Simulation summary

LAK predicts that rock-salt sodium fluoride [Fm-3m] has a compressional wave velocity vp of 6.17 km/s, a transverse acoustic velocity of 3.53 km/s and a Debye temperature (ΘD) of 507 K. In experiments on it, the longitudinal speed of sound is 5.66 km/s (rock salt, polycrystal), the transverse speed of sound is 3.33 km/s (cubic, single crystal, 298 K) and the Debye temperature is 492 K (from elastic constants at 4.2 K).